Formula & Symmetry & System & Theory & Remark & Result & measured \\
\hline
HfZrTiN$_{3}$ & No. 187 & -1% (0001) biaxial strain & PET-OMAD-S (machine-learned potential) & - & cell volume per atom 11 A^3/atom & - \\
IrAl$_{3}$ & No. 166 & uniaxial strain ε = -1.6% along [1-100] & DFT (r2SCAN) & - & cell volume per atom 15 A^3/atom & - \\
Ca$_{2}$Cu$_{2}$CrO$_{5}$ & No. 65 & - & PBE+U & - & a 3.974 angstrom; lattice parameter b 19.40 angstrom; c-axis lattice parameter 3.244 angstrom & - \\
Na$_{2}$H$_{2}$PCl & No. 6 & - & PBE+D3(BJ) & - & average Na-site bond length (first coordination sphere) 2.538 angstrom & - \\
MnFe & P4/mmm & - & DFT (PBE) & doubtful & DOS within ~0.2 eV of E$_{F}$ 1.553 states/eV per atom; average Fermi velocity 3.142 10⁵ m/s & - \\
rocksalt strontium monoselenide & - & - & DFT (PBEsol) & - & K$_{0}$ 45 GPa & bulk modulus = 45.2 GPa (powder) \\
ordered Sn$_{0.5}$Ge$_{0.5}$Te & - & isolated sheet, ε$_{biax}$ = +4% in plane & revPBE & - & computed E$_{g}$^dir 1.029 eV & - \\
In4PAs3 & P-43m & +1.6% uniaxial strain along [111], other dimensions held & DFT (r2SCAN) & - & E$_{strained}$ − E$_{unstrained}$ 2.443 meV atom⁻¹; tension-positive uniaxial stress 1.779 GPa & - \\
In$_{2}$Ga$_{2}$N$_{3}$As & No. 25 & - & GFN1-xTB (tight binding) & - & softest optical mode frequency at q = 0 (negative if unstable) 44.86 cm-1 & - \\
sellaite (magnesium difluoride) & - & uniaxial strain ε = -4.5% along [100] & DFT (PBEsol) & - & softest optical mode frequency at q = 0 (negative if unstable) 89.21 cm-1; relative permittivity ε$_{r}$ (electronic contribution, averaged over directions) 2.006 & unstrained MgF2 (rutile, P42/mnm): electronic permittivity = 1.91 \\
xenotime-type scandium(III) phosphate & - & +2% (001) biaxial strain & DFT (PBE) & - & a 6.803 angstrom; c-axis lattice parameter 5.767 angstrom; theoretical density 3.482 g/cm^3; mean distance to the closest neighbouring atom 1.670 angstrom; min. Sc–1NN distance 2.245 angstrom; first-shell Sc bond distance (max.) 2.247 angstrom & unstrained ScPO4 (pretulite, I41/amd): a = 6.589, c = 5.806 Å; unstrained ScPO4 (tetragonal, I41/amd): density = 3.7 g/cm³ \\
In2Al3As5 & R3m & +1% biaxial strain in the (0001) plane & LAK & - & cell volume per atom 26 A^3/atom & - \\